compound & space group & case & method & result & experimental value \\
\hline
Li$_{4}$Cu$_{2}$AlSn & P$\bar{4}$m2 & - & r2SCAN, from the optical spectrum & intraband plasma energy ħω_p 6.70 eV & - \\
ordered K$_{0.5}$Na$_{0.5}$SbS$_{2}$ & C2 & gap: HSE06, wavelength: 589, thickness: 500 & an independent-particle absorption spectrum with spin-orbit coupling (r2SCAN, with HSE06's shift) & calculated blueshift of the optical absorption onset from the electronic band gap, spin–orbit effects included 0.37 eV; n(589 nm) with SOC 2.90; birefringence Δn at 589 nm including spin-orbit coupling 0.764 & - \\
KPt$_{5}$(CN)$_{11}$ & P1 & - & DFT-HSE06 & calculated minimum vertical gap between the valence and conduction bands 3.96 eV; calculated E$_{g}$ (with SOC) 3.61 eV & - \\
Rb2ZrV2O8 & P-3 & - & DFT-r2SCAN & theoretical density 3.29 g/cm^3; decomposition energy ΔE$_{d}$ (compound minus competing phases) 11 meV per atom; energy of cohesion 5.83 eV per atom & - \\
NbS$_{2}$Br$_{2}$ & P$\bar{1}$ & - & r2SCAN+D4 & m*$_{DOS}$,e 3.02 mₑ; minimum CB to CB+1 separation ΔE$_{min}$ around the CBM 0.42 eV; lightest principal electron mass 0.74 mₑ; m*$_{e}$ along the heaviest axis 17.59 mₑ; splitting between the lowest and next conduction bands at the conduction band minimum 0.61 eV; valence-band DOS effective mass 5.22 mₑ & - \\
CsTaB$_{2}$O$_{6}$ & Pmn2$_{1}$ & - & r2SCAN+rVV10 & theoretical density 4.98 g/cm^3; decomposition energy ΔE$_{d}$ (compound minus competing phases) -9 meV per atom; energy of cohesion 6.70 eV per atom & - \\
LiPdCdIn & F$\bar{4}$3m & - & DFT-r2SCAN & electrical resistivity due to phonon scattering at 300 K in the direction of highest conductivity, calculated with r²SCAN 5.97 μΩ cm; resistivity anisotropy ρ$_{max}$/ρ$_{min}$ (r2SCAN) 1; phonon contribution to the resistivity at 77 K (Ziman formula, r2SCAN meta-GGA) 1.16 μΩ cm; temperature coefficient of the phonon-limited resistivity at 300 K in r2SCAN 0.354 % per K; r2SCAN Drude scattering time τ at 300 K 13.0 fs; intraband plasma energy at the r2SCAN level 7.96 eV & - \\
K$_{2}$SnO$_{3}$ (potassium stannate) & Pnma & gap: HSE06, wavelength: 589, thickness: 500 & r2SCAN with independent particles and HSE06's gap, at 589 nm & sub-direct-gap refractive index n(589 nm) 1.75; birefringence at 589 nm (if below the direct band gap) 0.039 & - \\
Li$_{2}$SnO$_{2}$ & P2$_{1}$/m & - & DFT-r2SCAN & electron band mass 0.52 mₑ & - \\
ScMoCrGa & P4$_{2}$/mmc & - & r2SCAN+rVV10 & hole effective mass in the heaviest direction 1.32 mₑ; splitting between the top two valence bands at the VBM 0.06 eV; minimum CB to CB+1 separation ΔE$_{min}$ around the CBM 0.25 eV; smallest energy separation to the next band among states near the valence band maximum 0.00 eV & - \\
3R-calcium disilicide & R$\bar{3}$m & - & r2SCAN+rVV10 & mean atomic volume 22 A^3/atom & CaSi2 (P-3m1): volume 22.25 Å³/atom (diffraction) \\
FeAs2P2 & C2221 & - & DFT-PBE & mean atomic volume 16 A^3/atom & - \\
Rb$_{3}$InGaP$_{3}$ & P$\bar{6}$ & - & r2SCAN+rVV10 & mean atomic volume 31 A^3/atom & - \\
CsAuO & Cmcm & - & DD-r2SCANH with spin-orbit coupling & calculated bandgap 3.2 eV & - \\
W(NH3)O3 & Cm & - & DFT-r2SCAN & ΔE$_{f}$ -1.4 eV per atom & - \\
CdZrTeO6 & P312 & - & DFT-r2SCAN & shear modulus 45 GPa; modulus of elasticity 119 GPa & - \\
NaWSbO6 & R3 & - & DFT-r2SCAN & mean atomic volume 12 A^3/atom & - \\
LiSrAlSb2 & I-4m2 & - & r2SCAN, of the electrons alone, at long wavelengths & Δn 0.299; refractive index 3.425 & - \\
MgCd$_{2}$As$_{2}$ & P$\bar{3}$m1 & - & r2SCAN+rVV10 & theoretical density 6.03 g/cm^3; decomposition energy ΔE$_{d}$ (compound minus competing phases) 23 meV per atom; energy of cohesion 2.46 eV per atom & - \\
CNCl & Pmmn & - & optB86b-vdW & net spin moment 0.0 μB per atom & - \\
YThSbP & R3m & - & DFT-r2SCAN & theoretical density 7.17 g/cm^3; decomposition energy ΔE$_{d}$ (compound minus competing phases) 67 meV per atom; energy of cohesion 5.50 eV per atom; density of states at the Fermi level 0.45 per eV per atom & - \\
tetragonal barium cyanamide & - & carriers: electrons & PBEsol, with HSE06's band energies & electron mobility μ$_{e}$ along the most favorable axis, from full electron–phonon matrix elements 37 cm²/(V s); μ$_{e}$ ⊥ c (tetragonal, trigonal or hexagonal) 18 cm²/(V s); electron mobility along the c axis of a tetragonal, trigonal or hexagonal crystal 37 cm²/(V s); electron mobility weighted by the density-of-states effective mass to the power 3/2 18 cm²/(V s); electron momentum scattering time 9 fs; percentage of n-type resistivity due to acoustic-phonon scattering, rounded to the nearest 5% 5 % & - \\
ordered K$_{0.5}$Na$_{0.5}$Bi & P4/mmm & - & r2SCAN+rVV10 & smallest unscreened plasma frequency for any polarisation direction 1.94 eV; ω$_{p}$ (maximum over directions) 8.06 eV; RMS Fermi velocity v$_{F}$,rms 12.31 10⁵ m/s; ρλ product 15.3 10⁻¹⁶ Ω m²; ρλ figure of merit along the optimum axis 10.9 10⁻¹⁶ Ω m²; resistivity × electron MFP, worst axis 74.0 10⁻¹⁶ Ω m² & - \\
K$_{2}$BaCdAs$_{2}$ & Pmc2$_{1}$ & - & DFT-r2SCAN & theoretical density 4.30 g/cm^3; decomposition energy ΔE$_{d}$ (compound minus competing phases) 1 meV per atom; energy of cohesion 2.56 eV per atom & - \\
Cd$_{5}$Se$_{4}$I$_{2}$ & Pm & - & DFT-r2SCAN & electron band mass 0.17 mₑ & - \\
ZrV2H3 & R-3m & compare: mixture & RPBE & V$_{RPBE}$ 9.88 A^3/atom; formation energy computed using the RPBE functional -0.240 eV per atom & - \\
gamma-InSe & R3m & - & DD-r2SCANH with spin-orbit coupling & calculated bandgap 1.4 eV & band gap 1.25 eV (γ, single crystal, 298 K, PL peak energy, exfoliated multilayer flake about 20 nm thick, photoluminescence) \\
PbTa2Se4 & Imm2 & - & DFT-r2SCAN & theoretical density 8.57 g/cm^3; decomposition energy ΔE$_{d}$ (compound minus competing phases) 38 meV per atom; energy of cohesion 4.94 eV per atom; density of states at the Fermi level 0.38 per eV per atom & - \\
CsPb(CO$_{3}$)F (cesium lead carbonate fluoride) & P$\bar{6}$m2 & - & crystal optics for second-harmonic generation (r2SCAN's bands, shifted to HSE06's gap) & shortest phase-matching SHG output wavelength 304 nm; birefringence at 1064 nm 0.129 & - \\
Zn$_{2}$SnAs$_{2}$ & P$\bar{3}$m1 & - & DFT-r2SCAN & net spin moment 0.0 μB per atom & - \\
BN (boron nitride) & R3m & - & DFT-PBE & net spin moment 0.0 μB per atom & - \\
ordered LiCd$_{0.75}$Zn$_{0.25}$P & P$\bar{4}$m2 & - & DFT-HSE06 & calculated bandgap 1.6 eV & - \\